First-principles data

Q: What does HSE06 give for the (110) surface of cubic Rb3Bi (Fm-3m) (6.3 Å film)?
A: The ionization potential is 2.19 eV.

Q: What does MS-PBEl give for a neutral H interstitial in BaRh2B2 (I4/mmm) (25-atom cell)?
A: The density of states within about 0.4 eV of the Fermi level is 0.283 states/eV per atom.

Task: estimate the PBEsol+DMFT result for a thin film exposing the (100) face of GaCo3 (~7 Å thick, outermost Ga replaced by Al).
Answer: largest lasting moment of a d shell in the paramagnet 1.401 μB, largest instantaneous moment of a d shell 1.789 μB and mass enhancement of the quasiparticles 3.076

Task: estimate the CAM-B3LYP result for neutral Te on the Se site (Te_Se) (site 1 of 4) in Cd6SSe4Te (Cm, monoclinic) (36 atoms per supercell).
Answer: calculated widest gap near the Fermi level 3.932 eV and calculated gap between filled and empty levels 3.932 eV

Task: estimate the HSE06 result for MgY2Te4 (I41/amd).
Answer: calculated widest gap near the Fermi level 1.267 eV and calculated gap between filled and empty levels 1.267 eV

Task: estimate the HSE06 result for a neutral vacant Ti site (Vac_Ti) in Al5RuTi (P4/mmm, tetragonal) (28 atoms per supercell).
Answer: density of states within about 0.4 eV of the Fermi level 0.298 states/eV per atom

Q: What does r2SCAN give for Lu substituting for Ba in Na3Ba3SbBi2 (P31m) (1 in 9) (remark: doubtful)?
A: The lattice constant a is 8.553 Å.

Q: What does r2SCAN+SOC give for substitutional Au on the Hf site (Au_Hf) in WHfSi (Pnma, orthorhombic) (1 out of 8)?
A: The density of states within about 0.4 eV of the Fermi level is 0.319 states/eV per atom.

Task: estimate the DD-RSH-CAM result for NiMnF6 (R-3, rhombohedral).
Answer: calculated widest gap near the Fermi level 5.783 eV, calculated gap between filled and empty levels 5.783 eV and largest spin moment on one atom 2.871 μB

Task: estimate the HSE06 result for ordered Mg0.4Cd0.2Zn0.4Se (I-4m2, tetragonal).
Answer: formation energy -1.06 eV per atom

Experimentally, bulk Ag2GeS3 (Cmc21) has a smallest direct gap of 2.13 eV (powder, UV-vis diffuse reflectance).
Task: estimate the HSE06 result for the Ag2GeS3(100) surface (Imm2, orthorhombic) (7.6 Å thick).
Answer: calculated smallest direct gap 2.410 eV

Q: What does HSE06 give for substitutional In on the vanadium site (In_V) in cubic hafnium vanadate (Pa-3, cubic) (1 out of 8)?
A: The calculated widest gap near the Fermi level is 2.265 eV, the calculated gap between filled and empty levels is 0.690 eV, the net spin moment of the cell is 2 μB and the largest spin moment on one atom is 0.581 μB.

Task: estimate the r2SCAN result for a neutral vacant Pd site (Vac_Pd) (site 3 of 5) in ordered Ba0.5Ca0.5Pd5 (Pmmm, orthorhombic) (24 atoms per supercell).
Answer: density of states within about 0.4 eV of the Fermi level 0.842 states/eV per atom

Task: estimate the SevenNet-0 (machine-learned potential) result for substitutional Ga on the Sn site (Ga_Sn) in SnRh5YP2 (P4/mmm, tetragonal) (1 out of 4).
Answer: substitution energy 0.10 eV

Q: What does HSE06 give for a neutral vacant Sn site (Vac_Sn) in SnNb4C2S (P-6m2, hexagonal) (relative to the pure elements, supercell of 32 atoms) (remark: doubtful: it includes the strain energy of another functional's geometry)?
A: The formation energy is 1.71 eV.

Task: estimate the PBEsol result for Mo2TlPrO8 (P4/nnc, tetragonal) (remark: doubtful).
Answer: calculated gap between filled and empty levels 0.000 eV